Calculated properties

chalcopyrite zinc silicon arsenide (I4̄2d), -3.6% isotropic strain within the (110) plane by evGW0@r2SCAN → computed bandgap energy 1.24 eV [observed: unstrained ZnSiAs2 (chalcopyrite, I-42d): band gap = 1.7 eV (298 K)]
cubic Ca₄Te₃S (Pm3̄m), with the lattice vectors of Sr₄Te₃S by optB88-vdW → computed bandgap energy 2.04 eV
chalcopyrite CuBS₂, +0.8% isotropic strain within the (100) plane by GGA-PBEsol → computed bandgap energy 1.67 eV [observed: unstrained CuBS2 (I-42d): band gap = 3.61 eV (powder, UV-Vis diffuse reflectance)]
monoclinic Na-Cd-Sn compound Na₆CdSn₂ (C2/m), under 6 GPa pressure by LDA → computed bandgap energy 0.00 eV
β-SnS (Cmcm), +1% biaxial strain in the (010) plane by r2SCAN0 → computed bandgap energy 1.70 eV [observed: unstrained SnS (Pnma): band gap = 1.09 eV (300 K, indirect)]
triclinic C₁₄H₁₈Br₂At₂N₂ (P1̄), uniaxial strain ε = -0.75% along [100] by B1WC → computed bandgap energy 3.48 eV
triclinic Ge₈H₂₄N₆NiO₄ (P1̄) by HSE06+SOC → computed bandgap energy 3.71 eV
Cu3NbS3Se (R3m) by r²SCAN → computed bandgap energy 1.74 eV
orthorhombic rubidium sodium arsenide (RbNa₅As₂) (Immm), -0.5% isotropic strain within the (010) plane by HSE → computed bandgap energy 0.35 eV
orthorhombic Mg-Pd-Au-Zn compound Mg₃PdAu₅Zn₃ (Imm2), +1.5% strain along the [100] axis, no transverse cell relaxation by GGA-PBEsol → computed bandgap energy 0.00 eV
monoclinic TiTe₃ (titanium tritelluride) (P2₁/m) by HSE06+D3(BJ) → computed bandgap energy 0.00 eV
monoclinic strontium magnesium chloride (Sr₂MgCl₆) (C2/m) by GLLB-SC → computed bandgap energy 8.02 eV
tetragonal lanthanum bismuth sulfide (LaBiS) (P4/nmm), -0.8% isotropic strain within the (001) plane by LAK → computed bandgap energy 0.00 eV
trigonal magnesium cadmium zinc sulfide (MgCd₃Zn₂S₆) (P3m1), -3% (112̄0) biaxial strain, out-of-plane dimension fixed by LAK → computed bandgap energy 2.41 eV
orthorhombic Ba₄YSbO₈ (Cmmm) by vdW-DF-C09 → computed bandgap energy 3.19 eV
tetragonal neptunium osmium silicide (NpOs₂Si₂) (I4/mmm) by r²SCAN → computed bandgap energy 0.00 eV